First-principles data

According to DFT-LDA, ScInN2 (Pna21) has a ΔH$_{f}$ of -1.07 eV per atom.
According to PBE+U, Cu$_{2}$ZnCrO$_{4}$ (C222$_{1}$) has a calculated gap between occupied and unoccupied bands at the sampled k-points (may overestimate the band gap, reported as 0 below 0.1 eV) of 0.86 eV.
According to GGA-PBEsol, La2FeAlO6 (R-3) (+0.8% biaxial strain in the (0001) plane) (remark: doubtful: the cell may not be fully relaxed) has an elastic strain energy of 6.833 meV atom⁻¹ and an average in-plane stress (tensile positive) of 3.942 GPa.
According to GGA-PBE, CoPt2NiSi4 (Pm) has a lattice parameter along the a axis of 5.317 Å, a cell length b of 3.476 Å, a length of lattice vector c of 5.897 Å, a density ρ of 9.449 g cm⁻³, a mean distance to the closest neighbouring atom of 2.335 Å and a cell angle beta (conventional cell) of 90.54 °.
At the PET-OMat-S (machine-learned potential) level, ordered Sn$_{0.75}$Si$_{0.25}$ (P6$_{3}$mc) (remark: without LO-TO splitting) shows an ω$_{max}$(Γ) of 312 cm^-1.
According to GGA-PBE, K4ZnP2 (R-3m) (+4.5% shear strain between [0001] and [1-100]) (remark: doubtful) has a hole effective mass (harmonic mean over directions) of 2.507 m0.
According to GGA-PBE, CdGeNAs (P3m1) (at 3 GPa) has a cell volume per atom of 19.3 Å^3/atom.
According to GGA-PBE, CuBiF$_{4}$ (R$\bar{3}$m) (at 2.5 GPa) has a CBM effective mass of 0.96 m0.
According to GW (G₀W₀@PBEsol), 3R-MoSe$_{2}$ (R3m) (+1.5% biaxial strain in the (0001) plane) has a calculated VBM–CBM gap of 0.97 eV. As measured, MoSe2 (3-layer polytype, R3m) has an optical gap of 1.4 eV (nanostructure, 2 layers, 4 K, photoluminescence).
According to SevenNet-l3i5 (machine-learned potential), In$_{2}$Ga$_{3}$AlN$_{6}$ (P3m1) has an elastic stiffness c44 of 58.45 GPa, a polycrystalline Poisson's ratio ν (Hill average) of 0.298, an estimated Vickers hardness (empirical correlation) of 10.79 GPa, a speed of sound (longitudinal, polycrystalline) of 6.501 km/s, a polycrystalline transverse sound velocity of 3.490 km/s and a Debye temperature Θ$_{D}$ from the average sound velocity of 493.9 K.
At the GGA-PBE level, TaVW$_{2}$ (P2/m) shows a cell volume per atom of 15.9 Å^3/atom.
At the WC level, a sheet of FeBi2Se4 shows an electron work function of 4.79 eV.
According to revTPSS, cubic PbTiO$_{3}$ has a cell volume per atom of 12.3 Å^3/atom. Measurements on PbTiO3 (P4mm) find a volume of 12.67 Å³/atom (158 K, diffraction).
At the DFT-LDA level, SnCd3Se2Te2 (Pm) (on the lattice of SnGe3Se2Te2) shows a density of states within about 0.2 eV of the Fermi energy of 0.241 states/eV per atom.
According to GGA-PBEsol, Co$_{2}$PtNiSi$_{4}$ (Pm) (-1.5% biaxial strain in the (001) plane) has a longest Pt bond length in the first coordination shell of 2.827 Å and an ε$_{⊥}$ (normal to the (001) plane) of 1.407 %.
At the MEAM (force field) level, CoPd (R$\bar{3}$m) (-1% uniaxial strain along [0001]) shows an elastic strain energy of 1.299 meV atom⁻¹ and a uniaxial stress (tension positive) of -3.156 GPa.
According to GFN1-xTB (tight binding), fluorite-type NiSi$_{2}$ (-2.25% uniaxial strain along [110], other dimensions held) has a lowest ω$_{opt}$(Γ) (< 0 if imaginary) of 184.1 cm^-1.
According to GGA-PBEsol, Cu$_{5}$F$_{3}$Cl$_{2}$ (R$\bar{3}$m) (at 3 GPa) has a cell volume per atom of 12.1 Å^3/atom.
At the GGA-PBE level, TaNb$_{2}$TiCo$_{8}$ (P3m1) shows a cell volume per atom of 12.6 Å^3/atom.
According to GGA-PBEsol, Sc$_{3}$MoN (Pm$\bar{3}$m) has a bulk modulus B$_{0}$ of 129 GPa.
At the GGA-PBEsol level, Na$_{3}$SbS$_{3}$ (R3c) (at 4 GPa) shows a calculated VBM–CBM gap of 2.23 eV.
At the PBE0 level, BiTeCl (P6$_{3}$mc) (-0.8% biaxial strain in the (0001) plane) shows a calculated VBM–CBM gap of 2.47 eV. Measurements on unstrained BiTeCl (polar hexagonal layered, P63mc) find a band gap of 0.7 eV (optical spectroscopy).
At the GGA-PBEsol level, Y$_{2}$GaAlAs$_{4}$ (Cm) shows a CBM effective mass of 0.09 m0.
According to GGA-PBEsol, TiO$_{2}$-B (+1.5% biaxial strain in the (100) plane) has a longest Ti bond length in the first coordination shell of 2.142 Å and an ε$_{⊥}$ (normal to the (100) plane) of -1.504 %.